DFT results

Q: What does r2SCAN+rVV10 give for BaSnO [P4/nmm, #129]?
A: The mean atomic volume is 24 A^3/atom.

Measurements on WB2 (P6/mmm) find a volume of 8.03 Å³/atom (diffraction).
Task: estimate the r2SCAN meta-GGA result for hP6-WB2.
Answer: mean atomic volume 10 A^3/atom

Q: What does r2SCAN+rVV10 give for SrRh2Bi2 [P4/nmm, #129]?
A: The mean atomic volume is 24 A^3/atom.

Q: What does r2SCANh give for Sr16Ag2Zr3Ti11O48 [P1, #1]?
A: The mean atomic volume is 12 A^3/atom.

Task: estimate the r2SCAN meta-GGA result for ThCoSi3 [I4mm, #107].
Answer: mean atomic volume 16 A^3/atom

Q: What does r2SCAN meta-GGA give for Li6BaCa3P2N8 [P21/c, #14]?
A: The mean atomic volume is 13 A^3/atom.

Task: estimate the r2SCAN meta-GGA result for Zr2B3 [Cmcm, #63].
Answer: mean atomic volume 12 A^3/atom

Task: estimate the r2SCAN meta-GGA result for Al4AsP3 [P63mc].
Answer: mean atomic volume 21 A^3/atom

Q: What does r2SCAN+rVV10 give for Rb3Zn4InF12 [Im-3m, #229]?
A: The mean atomic volume is 14 A^3/atom.

Task: estimate the r2SCAN meta-GGA result for Li2Mg2O3 [R-3m, #166].
Answer: mean atomic volume 9 A^3/atom

Q: What does r2SCAN meta-GGA give for NaCo8Al6Sb2 [P4/mmm, #123]?
A: The mean atomic volume is 14 A^3/atom.

Q: What does HSE06 hybrid DFT give for Mg6RhSn10SbO30 [Cm, #8]?
A: The mean atomic volume is 13 A^3/atom.

Task: estimate the r2SCAN+rVV10 result for MgZnTe2 [I-42d].
Answer: mean atomic volume 31 A^3/atom

Measurements on BaMgSi (P4/nmm) find a volume of 27.88 Å³/atom (diffraction).
Task: estimate the r2SCAN meta-GGA result for BaMgSi [P4/nmm, #129].
Answer: mean atomic volume 28 A^3/atom

Task: estimate the r2SCAN+U result for Ni7Sc2O10 [P-1, #2].
Answer: mean atomic volume 10 A^3/atom

Experiment gives Ba3PbO (Pm-3m) a volume of 32.54 Å³/atom (diffraction).
Task: estimate the r2SCAN+rVV10 result for Ba3PbO [Imma, #74].
Answer: mean atomic volume 32 A^3/atom